## Ge2SiC [No. 25]
PET-OMat-S (machine-learned potential) results
volume: 17.1 Å³/atom

## SiO2 [P6222]
optB88-vdW results
remark: doubtful: it includes the strain energy of another functional's geometry
energy relative to the I4/mmm structure: -35.47 meV/atom

## AgCu5I6 [Pm], +1.5% uniaxial strain along [010], other dimensions held
SevenNet-l3i5 (machine-learned potential) results
energy relative to the unstrained cell: 1.097 meV/atom
uniaxial stress, positive in tension: 0.794 GPa

## TiZr2O6 (titanium zirconium oxide) [No. 71], at 6 gigapascals
MACE-MPA-0 (machine-learned potential) results
volume: 10.5 Å³/atom

## Cd3SSeTe [No. 44], biaxial ε∥ = +2%, (001) plane
DFT-PBE results
lattice constant a: 4.519 Å
lattice constant b: 4.521 Å
lattice constant c: 18.11 Å
density: 5.168 g/cm³
mean distance to the nearest neighbour: 2.685 Å
shortest distance from Te to its first shell of neighbours: 2.835 Å

## InAl2P3 (indium aluminum phosphide) [No. 25], biaxial ε∥ = -2.4%, (010) plane
DFT-PBE results
longest distance from Al to its first shell of neighbours: 2.400 Å
strain normal to the (010) plane: 1.645 %

## BiIn2GaO6 [R3]
DFT-PBEsol results
energy of formation: -1.55 eV/atom

## IrPt3Si4 (iridium platinum silicide) [No. 6], biaxial ε∥ = +1.2%, (010) plane
DFT-r2SCAN results
volume: 15.0 Å³/atom

## Hf5MoC4 (hafnium molybdenum carbide) [No. 164], at 6 gigapascals
DFT-PBEsol results
change in volume: -3.490 %

## Al5BN3P3 [Cm], at 3 GPa
DFT-PBEsol results
volume: 13.5 Å³/atom

## Sb2SSe2 [No. 156], at 3 gigapascals
PBE+D3(BJ) results
volume: 24.4 Å³/atom

## L10 NiFe [No. 123]
DFT-PBEsol results
density of states within about 0.2 eV of the Fermi level: 0.608 states/eV per atom
mean Fermi velocity: 4.801 10⁵ m/s
spin polarisation near the Fermi level: -39.83 %
largest spin moment on one atom: 2.613 μB
Drude plasma energy (mean over directions): 6.508 eV
Drude plasma energy (in the basal plane): 6.575 eV
experiment: NiFe (alloy, Fm-3m): ordered moment 2.6 μB (for Fe, neutron diffuse scattering)

## cubic perovskite SrNbO3
PET-OMAD-S (machine-learned potential) results
lowest optical phonon at the zone centre (negative if imaginary): 77.77 cm⁻¹

## TaGe (tantalum germanide) [No. 166]
DFT (LDA) results
calculated band gap: 0.00 eV

## ruthenia (RuO2) [No. 136], ε_[001] = +1%, uniaxial
DFT-PBEsol results
volume: 10.3 Å³/atom
experiment: unstrained RuO2 (P42/mnm): volume 10.45 Å³/atom (diffraction)

## Cu2ZnSnO4 (copper zinc tin oxide) [No. 164], biaxial ε∥ = +2.25%, (0001) plane
DFT-PBEsol results
strain normal to the (0001) plane: -1.534 %